Computed values

| Crystal | Space group | Case | experiment | Method | Remark | Result |
|---|---|---|---|---|---|---|
| greenockite (CdS) | - | - | band gap 2.5 eV (wurtzite, bulk) | RS-DDH | - | computed band gap 2.29 eV |
| Ti-Co-Ni compound TiCo2Ni | P4/mmm | - | - | HSE06 hybrid DFT | doubtful | net magnetic moment 0.45 μB/atom |
| Ti-Ni-Al compound TiNiAl2 | Cmcm | - | - | r2SCAN meta-GGA | - | density 4.659 g/cm³; mean distance to the nearest neighbour 2.384 Å; lattice constant a 3.961 Å; lattice constant b 9.239 Å; lattice constant c 6.254 Å; mean distance from the Ti site to its 13 nearest neighbours 2.894 Å |
| zinc-blende GaSb | - | +6.75% shear strain between [110] and [001] | - | BLYP | - | energy relative to the unstrained cell 14.06 meV/atom; shear stress 1.993 GPa |
| Cs3AuF6 (cesium gold fluoride) | P-1 | at 4 GPa | - | PET-OMat-S (machine-learned potential) | - | lowest optical phonon at the zone centre (negative if imaginary) 42.57 cm⁻¹ |
| Nb4AuAlC2 (niobium gold aluminum carbide) | P-6m2 | - | - | vdW-DF3-opt2 | doubtful: it includes the strain energy of another functional's geometry | formation energy -0.53 eV/atom |
| anatase HfO2 | - | - | HfO2 (P21/c): volume 11.53 Å³/atom (diffraction) | r²SCAN0 | - | volume 13.6 Å³/atom |
| Pb4S2Te3Zn | R3m | - | - | r²SCAN-L | - | computed smallest direct gap 1.450 eV |
| Zr2TiTe6 (zirconium titanium telluride) | R-3 | - | - | HSE06 hybrid DFT | - | density of states within about 0.4 eV of the Fermi level 0.243 states/eV per atom |
| Ba-Zn-Cu-Al compound Ba2ZnCuAl6 | R-3m | - | - | DFT (PBEsol) | - | lowest optical phonon at the zone centre (negative if imaginary) -84.61 cm⁻¹ |
| KMg2Cd2As3 (potassium magnesium cadmium arsenide) | R-3m | - | - | LAK | doubtful: it includes the strain energy of another functional's geometry | formation energy -0.54 eV/atom |
| B2CaO6Si | R-3 | +2% biaxial strain in the (11-20) plane | - | r2SCAN meta-GGA | - | volume 9.7 Å³/atom |
| LaNbO8Si2 | I-4m2 | - | - | r2SCAN meta-GGA | doubtful: two programs disagree under PBEsol | mean electron effective mass 6.19 m_e |
| CaZnO2 (calcium zinc oxide) | P-4m2 | - | - | r²SCAN+rVV10 | - | volume 12.7 Å³/atom |
| CGe11 | P3m1 | - | - | DFT (PBEsol) | - | elastic constant C33 183.3 GPa; elastic constant C44 40.57 GPa; Poisson's ratio (Hill average) 0.243; Vickers hardness (empirical estimate) 6.994 GPa; longitudinal speed of sound in a polycrystal 5.051 km/s; transverse speed of sound in a polycrystal 2.941 km/s |
| Cu-Pt-Al compound Cu4PtAl5 | P4/mmm | - | - | r2SCAN meta-GGA | without LO-TO splitting | highest zone-center phonon frequency 355 cm-1 |
| La3FeBi | R3m | -1% biaxial strain in the (0001) plane | - | DFT-LDA | - | density of states within about 0.2 eV of the Fermi level 0.848 states/eV per atom; energy relative to the unstrained cell 2.229 meV/atom; mean in-plane stress, positive in tension -1.276 GPa |
| Mg-Zr-Ir-Co compound MgZrIrCo | F-43m | +3% biaxial strain in the (110) plane, other dimensions held | - | WC | - | density of states within about 0.2 eV of the Fermi level 0.401 states/eV per atom; mean Fermi velocity 3.146 10⁵ m/s |
| SrAu2CuGe (strontium gold copper germanide) | Imm2 | on the lattice of SrAu2AgGe | - | DFT-LDA | - | density of states within about 0.2 eV of the Fermi level 0.427 states/eV per atom |
| Ga | Cmcm | - | Ga (Cmce): band gap 0 eV (a metal, no gap) | mTASK | - | computed band gap 0.00 eV |
| Mg-Cu-In compound MgCuIn | I4mm | - | - | r²SCAN+rVV10 | - | density of states within about 0.2 eV of the Fermi level 0.260 states/eV per atom |
| double perovskite Ba2O6SbSc | - | +2.25% biaxial strain in the (001) plane, other dimensions held | - | DFT (PBEsol) | without LO-TO splitting | highest zone-center phonon frequency 695 cm-1 |
| GaAl2PAs2 | I-4m2 | - | - | MN15-L | - | mean electron effective mass 0.34 m_e |
| Ni5SnSb (nickel tin antimonide) | P4/mmm | - | - | DFT (PBEsol) | - | lowest optical phonon at the zone centre (negative if imaginary) 105.5 cm⁻¹; resistivity from phonons at 300 K (in the basal plane) 17.69 μΩ cm; resistivity from phonons at 300 K (along c) 11.64 μΩ cm; electron-phonon coupling constant λ 0.208; electrons' mean free path at 300 K 9.163 nm |
| Pd6Au2Zn3Cd | I4mm | - | - | AM05 | - | density of states within about 0.4 eV of the Fermi level 0.252 states/eV per atom |
| Rb2ZnCl4 (rubidium zinc chloride) | I4/mmm | - | - | HSE06 hybrid DFT | - | computed band gap 4.80 eV |
| Sr3GeO5 | P-43m | at 15 GPa | - | r²SCAN+D3(BJ) | - | volume 14.6 Å³/atom |
| Pt6GaGe | I-42m | - | - | r2SCAN meta-GGA | - | formation energy -0.40 eV/atom |
| CsLi2BiBr6 | R-3 | - | - | DFT (PBEsol) | - | lowest optical phonon at the zone centre (negative if imaginary) 31.23 cm⁻¹; mean electronic relative permittivity 3.338; long-wavelength refractive index (mean over directions) 1.827; birefringence (extraordinary less ordinary index) -0.222 |
| ZrNbMo4 | P-3m1 | - | - | HSEsol | - | volume 16.3 Å³/atom |
| Fe-Ni-Co compound Fe3NiCo2 | Cmmm | on the lattice of Fe3PtCo2 | - | DFT (PBEsol) | - | net magnetic moment 1.95 μB/atom |
| Pt-Cd-Ag compound Pt3CdAg | P2/m | - | - | optB88-vdW | - | volume 16.7 Å³/atom |